Simulation summary

crystal	space group	case	functional	remark	result	measured
Ag2ZnBr2I2	#1	-	HSE06	-	heat of formation -0.71 eV/atom	-
ordered Hf2In0.5Al0.5	#65	-	PET-MAD-S 1.6 (machine-learned potential)	without LO-TO splitting	top zone-centre optical mode 259 cm^-1	-
La3LuSc2O9	#156	-3% biaxial strain in (0001), no Poisson relaxation	HSE06+BSE	-	589 nm refractive index with excitonic contributions included 2.199	-
ordered HgSe0.4Te0.6	#71	-	PET-OMat-S (machine-learned potential)	-	atomic volume 27.3 A^3/atom	-
V9Cr4	#166	-	PET-OMat-S (machine-learned potential)	-	atomic volume 13.2 A^3/atom	-
MnPtNi2	#123	-	PBEsol+DMFT	-	calculated energy band gap 0.00 eV	-
Ni3Au2AgSb2	#38	-	PET-OMat-S (machine-learned potential)	-	atomic volume 17.3 A^3/atom	-
HfFe4Zn2Ge	#123	-	r2SCAN	-	near-Fermi-level density of states (DOS, window half-width ≈ 0.2 eV) 0.711 states/eV per atom; spin polarization near the Fermi level -54.49 %; elastic stiffness c11 231.2 GPa; elastic stiffness c12 0.59 GPa; elastic stiffness c13 102.6 GPa; elastic stiffness c33 187.4 GPa	-
CrSnS2	#166	spin-parallel state	PBEsol+SOC	-	near-Fermi-level density of states (DOS, window half-width ≈ 0.4 eV) 0.496 states/eV per atom; largest local spin magnetic moment μ_spin 2.717 μB; maximum absolute local orbital moment 0.023 μB	-
Mn3Pt	#223	spin-parallel state	BLYP	-	calculated energy band gap 0.00 eV	Mn3Pt (cubic L1_2, Pm-3m): band gap 0 eV (metallic, no gap)
InBi	#194	-	r2SCAN	-	density 8.673 g/cm³; mean distance to the closest neighbouring atom 3.143 Å; unit-cell parameter a 4.380 Å; unit cell dimension c 7.461 Å; average distance from the In site to its 8 nearest neighbors 3.290 Å	-
PbHgSn2SeS3	#8	-	MGGAC	doubtful: the gap is so narrow that the bands may be inverted	hole effective mass mh* harmonically averaged over directions 0.359 m_0	-
BaPdAgBiSb	#28	under 1.5 GPa	PET-OMat-S (machine-learned potential)	-	atomic volume 26.6 A^3/atom	-
C6H10Cl4N4Pt	#2	-	r2SCAN+D3(BJ)	-	calculated minimum direct band gap 2.701 eV	-
BaSrScFeO6	#216	at the lattice parameters of BaSrLaFeO6	HSE06	-	largest local spin magnetic moment μ_spin 3.151 μB	-
Ta3Os	Pm-3n	-	PBEsol	-	atomic volume 16.7 A^3/atom	-
FeIrPt6	#139	+2% (001) biaxial strain	r2SCAN+SOC	-	near-Fermi-level density of states (DOS, window half-width ≈ 0.2 eV) 0.840 states/eV per atom; largest local spin magnetic moment μ_spin 3.446 μB; maximum absolute local orbital moment 0.058 μB	-
Ba4Ga6O12S	#217	-	AM05	-	atomic volume 20.2 A^3/atom	-
D019 Ti3Sn	-	-	LDA	-	near-Fermi-level density of states (DOS, window half-width ≈ 0.2 eV) 1.099 states/eV per atom	-
SmSnO	#129	-	WC	-	near-Fermi-level density of states (DOS, window half-width ≈ 0.2 eV) 2.696 states/eV per atom; spin polarization near the Fermi level 85.76 %; largest local spin magnetic moment μ_spin 5.232 μB	-
AgGaS2	#166	+0.75% [11-20]/[1-100] shear strain	r2SCAN	-	calculated energy band gap 1.21 eV	unstrained AgGaS2 (I-42d): band gap 2.73 eV
Fe3Al	#139	spin polarisation off	OFR2	-	near-Fermi-level density of states (DOS, window half-width ≈ 0.2 eV) 2.059 states/eV per atom	-
B5AlN4As2	#146	-	r2SCAN	-	atomic volume 9.6 A^3/atom	-
Tl2MnF4	#139	-	r2SCAN0	-	net spin moment 0.71 μB per atom	-
Fe7Ni2	#164	-	PBEsol+DMFT	-	largest long-lived d-shell local moment in the paramagnetic state 1.993 μB; largest instantaneous d-shell magnetic moment 2.455 μB	-
ScInAl2N4	C2/m	-	mBJ	-	calculated energy band gap 2.78 eV	-
SnTe2	#205	-	PBEsol	-	atomic volume 34.8 A^3/atom	-
Mg6S2Se3Te	#6	-	r2SCAN	-	CBM effective mass 0.26 m_0	-
CaY3In8	R3m	-	PBEsol	-	atomic volume 24.7 A^3/atom	-
Fe3PtPdNi7	#69	Fmmm ordering, 80% unlike pairs	PBEsol	-	atomic volume 11.5 A^3/atom	-
Y3Fe2Co6Ni	#166	-	WC	-	near-Fermi-level density of states (DOS, window half-width ≈ 0.4 eV) 1.228 states/eV per atom; spin polarization near the Fermi level -51.09 %; largest local spin magnetic moment μ_spin 2.523 μB	-
NaLaNiCuAs2	#187	-0.8% (0001) biaxial strain	r2SCAN	-	atomic volume 20.1 A^3/atom	-